{"compound": "Hf2LaKO6", "space_group": "Fm-3m, cubic", "method": "MACE-MPA-0 (machine-learned potential)", "formation energy per atom [eV per atom]": -3.4}
{"compound": "α-quartz GeO2", "space_group": "P3221", "method": "DFT (PBEsol)", "formation energy per atom [eV per atom]": -1.7, "lab value": "formation enthalpy -550 kJ/mol, or -1.9 eV/atom (298 K, thermochemical tables)"}
{"compound": "ordered Mg0.5Cd0.5Te", "space_group": "R3m, rhombohedral", "method": "PET-MAD-S 1.6 (machine-learned potential)", "formation energy per atom [eV per atom]": -0.8}
{"compound": "NbTaCN", "space_group": "Pm, monoclinic", "method": "LAK", "remark": "doubtful: it includes the strain energy of another functional's geometry", "formation energy per atom [eV per atom]": -0.5}
{"compound": "Ni4B3", "space_group": "C2/c, monoclinic", "method": "DFT (PBE)", "remark": "doubtful: it includes the strain energy of another functional's geometry", "formation energy per atom [eV per atom]": -0.3, "lab value": "Ni4B3 (orthorhombic, Pnma): formation enthalpy -179.1 kJ/mol (298 K)"}
{"compound": "Mo4SSeTe6", "space_group": "Pm, monoclinic", "method": "r2SCAN+rVV10", "remark": "doubtful: it includes the strain energy of another functional's geometry", "formation energy per atom [eV per atom]": -0.4}
{"compound": "Ga2In4SbAs5", "space_group": "C2, monoclinic", "method": "r2SCAN meta-GGA", "remark": "doubtful: it includes the strain energy of another functional's geometry", "formation energy per atom [eV per atom]": -0.4}
{"compound": "Ti2Ta3C5", "space_group": "C2/m, monoclinic", "method": "WC", "formation energy per atom [eV per atom]": -0.9}
{"compound": "ZnMgGe2O4", "space_group": "Pm, monoclinic", "method": "DFT (PBE)", "formation energy per atom [eV per atom]": -1.5}
{"compound": "Zr4O7S", "space_group": "Pmm2, orthorhombic", "method": "MACE-MPA-0 (machine-learned potential)", "formation energy per atom [eV per atom]": -3.2}
{"compound": "CaMnIrP2", "space_group": "I-4m2", "method": "AM05", "remark": "doubtful: it includes the strain energy of another functional's geometry", "formation energy per atom [eV per atom]": -0.9}
{"compound": "Nb2As3", "space_group": "C2/m, monoclinic", "method": "DFT (PBEsol)", "formation energy per atom [eV per atom]": -0.5}
{"compound": "InAl3O6", "space_group": "Cm", "method": "TPSS", "remark": "doubtful: it includes the strain energy of another functional's geometry", "formation energy per atom [eV per atom]": -2.7}
{"compound": "IrCu", "space_group": "Cmmm", "method": "DFT-LDA", "remark": "doubtful: it includes the strain energy of another functional's geometry", "formation energy per atom [eV per atom]": 0.3}
{"compound": "TaSbO5", "space_group": "Cmcm", "method": "DFT (PBE)", "remark": "doubtful: it includes the strain energy of another functional's geometry", "formation energy per atom [eV per atom]": -1.7}
{"compound": "NiCoHfSi2", "space_group": "F222, orthorhombic", "system": "F222 order", "method": "DFT (PBE)", "formation energy per atom [eV per atom]": -0.7}
{"compound": "ZnCd2Hg3S3Te3", "space_group": "Cm", "method": "PET-OMat-S (machine-learned potential)", "formation energy per atom [eV per atom]": -0.3}
{"compound": "TaPb2ScO6", "space_group": "Amm2, orthorhombic", "method": "r2SCAN+rVV10", "formation energy per atom [eV per atom]": -2.6}
{"compound": "TlGaBiI", "space_group": "P63mc", "method": "rSCAN", "remark": "doubtful: it includes the strain energy of another functional's geometry", "formation energy per atom [eV per atom]": 0.0}
{"compound": "pyrite-type FeTe2", "space_group": "Pa-3", "method": "r2SCAN meta-GGA", "remark": "doubtful: it includes the strain energy of another functional's geometry", "formation energy per atom [eV per atom]": 0.0, "lab value": "FeTe2 (Pnnm): formation enthalpy -17.2 kcal/mol (298 K)"}
{"compound": "rock-salt NbN", "method": "LAK", "remark": "doubtful: it includes the strain energy of another functional's geometry", "formation energy per atom [eV per atom]": -1.0, "lab value": "NbN (phase not stated): formation enthalpy -236.4 kJ/mol (298.15 K)"}
{"compound": "AlNiCoRe", "space_group": "P4mm, tetragonal", "method": "DFT (PBEsol)", "formation energy per atom [eV per atom]": -0.3}
{"compound": "CrFeSb2", "space_group": "P-3m1", "method": "DFT (PBEsol)", "formation energy per atom [eV per atom]": 0.0}
{"compound": "Ti2ZrHfSe8", "space_group": "P422, tetragonal", "method": "MACE-MPA-0 (machine-learned potential)", "formation energy per atom [eV per atom]": -0.9}
{"compound": "ordered Sn0.375Ge0.625", "space_group": "Pmm2, orthorhombic", "method": "r2SCAN meta-GGA", "formation energy per atom [eV per atom]": 0.1}
{"compound": "NbReTe4", "space_group": "P3m1, trigonal", "method": "r2SCAN+rVV10", "remark": "doubtful: it includes the strain energy of another functional's geometry", "formation energy per atom [eV per atom]": -0.1}
{"compound": "LiEuO2", "space_group": "R-3m, rhombohedral", "method": "r2SCAN meta-GGA", "remark": "doubtful: it includes the strain energy of another functional's geometry", "formation energy per atom [eV per atom]": -2.7}
{"compound": "BiIn3Ag3Sb", "space_group": "Pm, monoclinic", "method": "revPBE", "remark": "doubtful: it includes the strain energy of another functional's geometry", "formation energy per atom [eV per atom]": 0.1}
{"compound": "Ge2InSbS5", "space_group": "R3m, rhombohedral", "method": "r2SCAN+rVV10", "formation energy per atom [eV per atom]": -0.4}
{"compound": "ilmenite-type MgSnO3", "space_group": "R-3", "method": "SevenNet-l3i5 (machine-learned potential)", "formation energy per atom [eV per atom]": -2.1}
{"compound": "SnHfS4", "space_group": "P2/m, monoclinic", "method": "PBE+D3(BJ)", "formation energy per atom [eV per atom]": -1.1}
{"compound": "Ge4SnS3Te2", "space_group": "I4mm, tetragonal", "method": "DFT-LDA", "formation energy per atom [eV per atom]": -0.2}